Calculated properties

## Au₂HgGeS₃Se (space group No. 8)
PBE0-1/3 results
remark: doubtful: it relaxed to a cell whose proportions differ from the given one's by over 8%
volume: 24.8 Å³ per atom

## CoAgAu5 (space group R3m), spins alternating (0001) planes
DFT-PBEsol results
volume: 16.2 Å³ per atom

## In₂AlN₂As (space group No. 156), -1% isotropic strain within the (0001) plane
PET-OMat-S (machine-learned potential) results
volume: 17.8 Å³ per atom

## TiSn2O6 (space group P312)
DFT-r2SCAN results
volume: 11.4 Å³ per atom

## Sn6Ge7Pb3 (space group Pm), at 1 GPa
PET-OMAD-S (machine-learned potential) results
volume: 29.8 Å³ per atom

## Ca₂LaAuSe₄ (space group No. 65)
DFT-PBEsol results
volume: 25.4 Å³ per atom

## GaAl₆NP₆ (space group No. 8)
DFT-PBEsol results
volume: 18.6 Å³ per atom

## Hf2IrPdSi2 (space group P21/c)
DFT-PBEsol results
volume: 15.6 Å³ per atom

## Ag (space group R-3m)
DFT-r2SCAN results
volume: 17.3 Å³ per atom
expt.: Ag (Fm-3m): volume = 17.05 Å³/atom (293 K, diffraction)

## ordered In₀.₅Ga₀.₅Al₅N₅As (space group No. 1), uniaxial [100] strain of +1%
DFT-r2SCAN results
volume: 12.5 Å³ per atom

## BiO₂ (space group No. 15), +1% isotropic strain within the (001) plane
PET-MAD-S 1.6 (machine-learned potential) results
volume: 14.4 Å³ per atom
expt.: unstrained BiO2 (C2/c): volume = 13.98 Å³/atom (diffraction)

## 2H-NbSe₂
GFN1-xTB (tight binding) results
remark: doubtful: a label or description may not fit the structure that was computed
volume: 17.8 Å³ per atom
expt.: volume = 21.44 Å³/atom (diffraction)

## MgZn₂Se₃ (space group No. 164)
DFT-PBEsol results
volume: 19.0 Å³ per atom

## Ta₇Ir (space group No. 200)
M06-SX results
volume: 17.8 Å³ per atom

## ZnPb₃Se₂Te₂ (space group No. 160)
GFN1-xTB (tight binding) results
volume: 27.0 Å³ per atom

## SnSi5C2 (space group Pmm2)
DFT-r2SCAN results
volume: 14.7 Å³ per atom